Simulation summary

Compound; Symmetry; Case; Functional; Calculated energy band gap [eV]; measured
beta-NaFeO2-type GeN2Zn; -; -; GLLB-SC; 3.18; band gap 3.2 eV
orpiment (As2S3); P21/c; sheet, 2 layers; HSE06@PBE; 2.96; bulk As2S3 (monoclinic, P21/c): band gap 2.5 eV
AlGaMgO4(11-20) slab; R3m, No. 160; d_slab = 7.9 Å; GGA-PBEsol; 2.48; -
AlN; -; (0001) surface slab, approximately 15 Å thick, with Sc on the outermost Al sites; GGA-PBE; 2.22; -
MoS4Sn; Pmmn, No. 59; -; r2SCAN+rVV10; 0.00; -
Cs2Y2Hg2Se5S; Amm2; -; WC; 1.40; -
BrRb; Pm-3m, No. 221; -; r2SCAN meta-GGA; 5.31; BrRb (Fm-3m): band gap 7.2 eV
Hf2S3Se3Zr; -; 2D slab; GGA-PBEsol; 0.69; -